DFT results

DFT (PBEsol) predicts that kesterite-type Cu2ZnSnSe4 (+1.2% biaxial strain parallel to (001)) has an out-of-plane strain ε_⊥ for the (001) orientation of -1.547 %.
rev-vdW-DF2 gives InGa3N3Sb (P3m1) (-1.5% biaxial strain in the (0001) plane) a lattice parameter a of 3.154 angstrom, a lattice parameter c of 14.46 angstrom, a crystallographic density D_x of 6.505 g/cm^3, a mean NN distance of 2.073 angstrom, a min. In–1NN distance of 2.239 angstrom and a distance from In to its farthest first-shell neighbor of 2.239 angstrom.
DFT (PBE) predicts that Al12Sb3PAs8 (Cm) (+1.5% biaxial strain parallel to (001)) has an E_strained − E_unstrained of 3.907 meV per atom and an average in-plane stress (σ_xx + σ_yy)/2 (tensile > 0) of 1.684 GPa.
MACE-MPA-0 (machine-learned potential) gives ZrCrN2 (P-3m1) (remark: not the ground state) a bulk modulus of 189 GPa.
DFT (PBEsol) predicts that Co3Ge2Se2 (R-3m) (+2.4% strain along the [0001] axis, no transverse cell relaxation) has a calculated bandgap energy of 0.00 eV.
PBE+D3(BJ) predicts that SnPtS4 (C2/m) (+1.5% biaxial strain parallel to (001)) has an average volume per atom of 20.9 Å3/atom.
GFN1-xTB (tight binding) gives w-InN an elastic stiffness c44 of 22.82 GPa, a VRH Poisson's ratio of 0.335, an empirical-model Hv of 4.307 GPa, a polycrystalline longitudinal sound velocity of 4.325 km s⁻¹, a shear sound speed (polycrystalline) of 2.155 km s⁻¹ and an elastic Debye temperature θ_D of 277.8 K. Measurements on InN (P63mc) find a Vickers hardness of 11.2 GPa and a Debye temperature of 674 K (300 K). Measurements on InN (P63mc) find a C44 of 55 GPa (film, grazing-incidence inelastic x-ray scattering).
DFT (PBEsol) predicts that Ta3Ru3P2 (Pm) has a near-Fermi-level density of states (DOS, window half-width ≈ 0.2 eV) of 0.409 states/eV per atom.
r2SCAN meta-GGA predicts that TiWO5 (Pmm2) has a lattice parameter a of 3.815 angstrom, a lattice constant b of 12.67 angstrom, a lattice parameter c of 3.811 angstrom, a crystallographic density D_x of 5.620 g/cm^3, a mean NN distance of 1.816 angstrom and a min. Ti–1NN distance of 1.741 angstrom.
DFT (PBEsol) gives Cd7HgS8 (Cm) (-2% biaxial strain parallel to (010)) a lattice parameter a of 13.19 angstrom, a lattice constant b of 8.465 angstrom, a lattice parameter c of 7.017 angstrom, a crystallographic density D_x of 5.272 g/cm^3, a mean NN distance of 2.511 angstrom and a min. Hg–1NN distance of 2.531 angstrom.
DFT-LDA gives MgZnO2 (Pm) (-2.25% biaxial strain parallel to (001)) an electron effective mass of 0.27 m_0.
MACE-MPA-0 (machine-learned potential) predicts that Li16Ta2N8O (R-3) (-1.5% biaxial strain parallel to (0001)) has an average volume per atom of 9.7 Å3/atom.
DFT (PBEsol) gives a sheet of HfNbSe4 (+1% in-plane uniaxial strain perpendicular to the shortest lattice vector, other dimensions fixed) a mean NN distance of 2.611 angstrom, a thickness between the outermost atoms of 3.251 angstrom, a min. Nb–1NN distance of 2.604 angstrom and a distance from Nb to its farthest first-shell neighbor of 2.606 angstrom.
MS2 predicts that A-type Y2O3 (P-3m1) (+1% biaxial strain parallel to (11-20)) has an E_strained − E_unstrained of 1.496 meV per atom and an average in-plane stress (σ_xx + σ_yy)/2 (tensile > 0) of 2.015 GPa.
rev-vdW-DF2 gives PtTe2 (P-3m1) (remark: without LO-TO splitting) a highest Γ-point phonon frequency of 164 1/cm.
PET-OMat-S (machine-learned potential) predicts that IrNiSi2 (Pmm2) has an E_form of -0.49 eV/atom.
DFT (PBEsol) predicts that cubic perovskite SrTiO3 has an electron effective mass of 0.55 m_0. Experiment gives it an electron mass of 1.8 mₑ (roughly, a density-of-states mass, at light doping, below 9 K, from the electronic specific heat, on Nb-doped single crystals).
GFN1-xTB (tight binding) predicts that IrCo3Si4 (R3) (-3% biaxial strain parallel to (0001)) has an E_strained − E_unstrained of 19.55 meV per atom and an average in-plane stress (σ_xx + σ_yy)/2 (tensile > 0) of -8.674 GPa.
PET-OMAD-S (machine-learned potential) predicts that cubic LaH2 has an average volume per atom of 14.6 Å3/atom. Experiment gives it a volume of 15.17 Å³/atom (diffraction).
DFT-LDA predicts that NbVReWS8 (Pmm2) has a near-Fermi-level density of states (DOS, window half-width ≈ 0.4 eV) of 0.512 states/eV per atom.
DFT (PBEsol) gives HfNb4C5 (R-3m) (remark: doubtful) a near-Fermi-level density of states (DOS, window half-width ≈ 0.2 eV) of 0.282 states/eV per atom.
DFT-LDA gives Sn2Ge2SeSTe2 (Pm) (+1.5% biaxial strain in the (001) plane) an average volume per atom of 25.7 Å3/atom.
DFT (PBE) gives MnP-type PdGe (Pnma) (+2% biaxial strain parallel to (010)) a near-Fermi-level density of states (DOS, window half-width ≈ 0.2 eV) of 0.299 states/eV per atom.
PET-OMat-S (machine-learned potential) gives HfTiN (Cmmm) (-1.5% uniaxial strain along [100]) an average volume per atom of 13.8 Å3/atom.